DFT results

rock-salt HfC (space group Fm-3m), +2% uniaxial strain along [001] by PBE → volume 12.7 Å³/atom
lead titanium oxide (space group I4/mcm), pressurized to 12 GPa by PBE → calculated band gap 1.47 eV
orthorhombic zinc germanium dinitride by PBEsol (remark: doubtful) → energy of formation -0.30 eV/atom
ordered Mg0.5Hg0.5Se0.5Te0.5 (space group R3m) by PBEsol → energy of formation -0.60 eV/atom
1T-nickel ditelluride (space group P-3m1) by rev-vdW-DF2 → density 7.685 g/cm³, mean distance to the nearest neighbour 2.592 Å, lattice constant a 3.864 Å, lattice constant c 5.245 Å, mean distance from the Ni site to its 6 nearest neighbours 2.592 Å; vs experimental value: density 7.575 g/cm³ (hexagonal, 300 K), a = 3.86, c = 5.27 Å (single crystal, single-crystal X-ray diffraction)
ordered Sn0.5Si0.5C (space group R3m) by PBEsol+D3 → energy of formation 0.44 eV/atom
K3Ta2NbO9 (potassium tantalum niobium oxide) (space group P4/mmm) by r2SCAN → shear modulus (Hill average) 131.9 GPa, Young's modulus (Hill average) 325.7 GPa, elastic constant C11 449.5 GPa, elastic constant C12 82.19 GPa, elastic constant C13 82.12 GPa
manganese dichloride (space group C2/m) by LDA+U → largest spin moment on one atom 4.615 μB